Simulation summary

Re₄CoNiSn₆ [Immm]
functional: GGA-PBEsol
incompressibility: 161 GPa

ZnPbHg2SeTe3 [Pmm2]
functional: r²SCAN
remark: without LO-TO splitting
highest-frequency Γ mode without LO–TO splitting: 198 cm-1

RhNiAg4 [Pmmm]
functional: HSE06
remark: doubtful
enthalpy of formation: 0.15 eV per atom

Ti₂Rh₂SbAs [P4̄m2]
functional: HSE06
remark: doubtful
CBM effective mass: 0.63 m₀

ScBr2Cl [P1]
functional: rev-vdW-DF2
computed minimum direct band gap: 3.102 eV

InGeSbSe₄ [R3m], shear strain of +2.25% between the [112̄0] and [0001] directions
functional: rVV10
frequency of the lowest Γ-point optical mode (negative values denote imaginary frequencies): 35.75 cm-1

NaZn2AlSe3S [Cm]
functional: GGA-PBEsol
isotropic shear modulus μ (Hill approximation): 17.28 GPa
E_Hill: 46.73 GPa
highest Γ-point phonon frequency of the simulation cell: 415.3 cm-1
Voigt-Reuss-Hill Poisson ratio ν_VRH: 0.352
longitudinal sound velocity vl (polycrystalline): 4.345 km/s
transverse sound velocity vt of the polycrystalline aggregate: 2.076 km/s

Al₄NP₂Bi [P4̄m2]
functional: r²SCAN
density of states N(E) averaged over approximately EF ± 0.2 eV: 0.072 states/eV per atom

Ta₂W₂Cu [C2/m]
functional: r²SCAN
frequency of the lowest Γ-point optical mode (negative values denote imaginary frequencies): 73.89 cm-1

spinel Mg₂GeO₄, under uniaxial strain of -3% in the [001] direction
functional: rigid-ion Morse (force field)
remark: without LO-TO splitting
highest-frequency Γ mode without LO–TO splitting: 888 cm-1
measured: unstrained Mg2GeO4 (Fd-3m): highest zone-centre phonon = 777 cm⁻¹ (powder, Raman)

Bi₄Se₃ [R3̄m]
functional: r2SCAN+D3(BJ)
frequency of the lowest Γ-point optical mode (negative values denote imaginary frequencies): 13.98 cm-1

ScBiSb₂Te₆ [R3m]
functional: SCAN+rVV10
enthalpy of formation: -0.41 eV per atom

SrZn₂P [I4̄m2]
functional: r2SCAN+rVV10
remark: doubtful: it includes the strain energy of another functional's geometry
enthalpy of formation: -0.49 eV per atom

Ba₂AlTaO₆ [Fm3̄m]
functional: GGA-PBEsol
frequency of the lowest Γ-point optical mode (negative values denote imaginary frequencies): 135.1 cm-1
mean high-frequency relative permittivity: 4.704
lattice thermal conductivity (κxx + κyy + κzz)/3 at 300 K: 8.822 W/m·K
direction-averaged lattice contribution to the thermal conductivity at 300 K with every element isotopically pure: 8.858 W/m·K
static refractive index n(0) averaged over directions: 2.169
refractive index difference ne − no: 0.000

AgAuTe2 [C2/m]
functional: GGA-PBEsol
transverse sound velocity vt of the polycrystalline aggregate: 1.193 km/s
Debye temperature from elastic constants: 136.0 K

Cs₂LiAlCl₆ [Fm3̄m], +1.5% biaxial strain parallel to (111)
functional: GGA-PBEsol
frequency of the lowest Γ-point optical mode (negative values denote imaginary frequencies): 54.76 cm-1